r2SCAN+rVV10 gives monoclinic Ag3SbI2Cl6 [C2/m, #12] a calculated minimum direct energy gap of 0.53 eV and a calculated E_gap with SO coupling of 0.46 eV.
DFT-HSE06 predicts that BaCdBiF [P4/nmm] has a calculated minimum direct energy gap of 0.75 eV, a calculated E_gap with SO coupling of 0.11 eV and a calculated smallest direct gap including spin–orbit coupling (SOC) of 0.11 eV.
DFT-r2SCAN predicts that triclinic CsIrHF6 [P1, #1] has a calculated minimum direct energy gap of 0.65 eV.
DFT-HSE06 predicts that hexagonal potassium barium iodide K3BaI4 [P6_3/mmc, #194] has a calculated minimum direct energy gap of 1.22 eV and a calculated E_gap with SO coupling of 0.35 eV.
DFT-HSE06 predicts that monoclinic Cs3Bi2P3S12 [P2_1/c, #14] has a calculated minimum direct energy gap of 2.98 eV, a calculated E_gap with SO coupling of 2.34 eV and a calculated smallest direct gap including spin–orbit coupling (SOC) of 2.44 eV.
DFT-HSE06 gives monoclinic In5ICl4 [C2/m, #12] a calculated minimum direct energy gap of 1.31 eV, a calculated E_gap with SO coupling of 1.28 eV and a calculated smallest direct gap including spin–orbit coupling (SOC) of 1.28 eV.
r2SCAN+rVV10 predicts that hexagonal Ca6NiBi2 intermetallic [P-62m, #189] has a calculated minimum direct energy gap of 0.24 eV and a calculated E_gap with SO coupling of 0.10 eV.
DFT-HSE06 gives triclinic MoH2Br6 [P-1, #2] a calculated minimum direct energy gap of 0.57 eV.
DFT-HSE06 gives triclinic PdSn(BO3)2 [P-1, #2] a calculated minimum direct energy gap of 3.15 eV, a calculated E_gap with SO coupling of 3.08 eV and a calculated smallest direct gap including spin–orbit coupling (SOC) of 3.14 eV.
DFT-r2SCAN predicts that rhombohedral Li2DyIO6 [R-3, #148] (remark: 4f levels left out) has a calculated minimum direct energy gap of 3.89 eV, a calculated E_gap with SO coupling of 3.69 eV and a calculated smallest direct gap including spin–orbit coupling (SOC) of 3.89 eV.
r2SCAN+rVV10 gives (C6H8N2)(C6Br2F4) [P-1] a calculated minimum direct energy gap of 3.33 eV.
DFT-HSE06 predicts that monoclinic cerium uranium oxide CeUO5 [C2/c, #15] has a calculated minimum direct energy gap of 3.34 eV, a calculated E_gap with SO coupling of 2.83 eV and a calculated smallest direct gap including spin–orbit coupling (SOC) of 3.01 eV.
DFT-HSE06 gives monoclinic potassium neptunium fluoride K5Np2F12 [C2/m, #12] a calculated minimum direct energy gap of 0.32 eV.
DFT-HSE06 predicts that orthorhombic La2SbN [Pnma, #62] has a calculated minimum direct energy gap of 0.57 eV, a calculated E_gap with SO coupling of 0.50 eV and a calculated smallest direct gap including spin–orbit coupling (SOC) of 0.50 eV.
DFT-r2SCAN predicts that monoclinic KLiSiP2 [C2/m, #12] has a calculated minimum direct energy gap of 0.76 eV.
r2SCAN+rVV10 predicts that NaTlCeCl6 [P-31c] has a calculated minimum direct energy gap of 0.96 eV and a calculated E_gap with SO coupling of 0.87 eV.
DFT-HSE06 predicts that monoclinic Fe(NH3)2PO4 [P2_1/c, #14] has a calculated minimum direct energy gap of 3.96 eV.
GW (G0W0 from r2SCAN) gives δ-GaSe a calculated minimum direct energy gap of 2.21 eV, a quasiparticle weight at the valence band maximum of 0.78, a quasi-particle pole strength at the conduction band bottom of 0.80, a calculated E_gap with SO coupling of 2.19 eV and a calculated smallest direct gap including spin–orbit coupling (SOC) of 2.19 eV. Measurements on GaSe (P63mc) find a band gap of 3.5 eV (film, 1 layer, 77 K, scanning tunnelling spectroscopy).
DFT-HSE06 predicts that Ruddlesden-Popper Ba2ZrO4 [I4/mmm, #139] has a calculated minimum direct energy gap of 4.79 eV and a calculated E_gap with SO coupling of 4.60 eV.
DFT-r2SCAN predicts that Am2(CN2)Cl2 [C2/m] has a calculated minimum direct energy gap of 0.85 eV and a calculated E_gap with SO coupling of 0.40 eV.
DFT-HSE06 gives trigonal potassium lithium lanthanum antimonide KLi2LaSb2 [P-3m1, #164] a calculated minimum direct energy gap of 1.69 eV, a calculated E_gap with SO coupling of 0.87 eV and a calculated smallest direct gap including spin–orbit coupling (SOC) of 1.53 eV.
DFT-HSE06 predicts that rhombohedral thallium bismuth uranium oxide Tl2BiU3O12 [R-3m, #166] has a calculated minimum direct energy gap of 2.01 eV and a calculated E_gap with SO coupling of 0.74 eV.
r2SCAN+rVV10 predicts that tetragonal cesium lithium cadmium chloride CsLi2Cd2Cl7 [I4/mmm, #139] has a calculated minimum direct energy gap of 3.61 eV.
DFT-HSE06 predicts that orthorhombic Bi5O7Br [Cmce, #64] has a calculated minimum direct energy gap of 3.95 eV, a calculated E_gap with SO coupling of 3.57 eV and a calculated smallest direct gap including spin–orbit coupling (SOC) of 3.66 eV.
DFT-HSE06 predicts that cubic sodium palladium indium oxide NaPd6InO8 [Pm-3, #200] has a calculated minimum direct energy gap of 0.57 eV, a calculated E_gap with SO coupling of 0.49 eV and a calculated smallest direct gap including spin–orbit coupling (SOC) of 0.49 eV.
DFT-HSE06 gives CsRb3In2Br6 [C2/m] a calculated minimum direct energy gap of 3.87 eV and a calculated E_gap with SO coupling of 3.79 eV.
DFT-HSE06 predicts that orthorhombic zinc beryllium oxide Zn2BeO3 [Imm2, #44] has a calculated minimum direct energy gap of 3.58 eV and a calculated E_gap with SO coupling of 3.58 eV.
DFT-HSE06 predicts that cubic NiSeS [P2_13, #198] has a calculated minimum direct energy gap of 2.04 eV.
DFT-HSE06 predicts that Na2AgCuF8 [P-1] has a calculated minimum direct energy gap of 3.61 eV and a calculated E_gap with SO coupling of 3.49 eV.
DFT-HSE06 gives rhombohedral chromium selenide Cr2Se3 [R-3m, #166] a calculated minimum direct energy gap of 1.33 eV.
DFT-HSE06 predicts that triclinic nickel rhodium fluoride NiRhF4 [P-1, #2] has a calculated minimum direct energy gap of 3.08 eV.
DFT-HSE06 gives KHCl2 [I4/mcm] a calculated minimum direct energy gap of 7.02 eV and a calculated E_gap with SO coupling of 6.99 eV.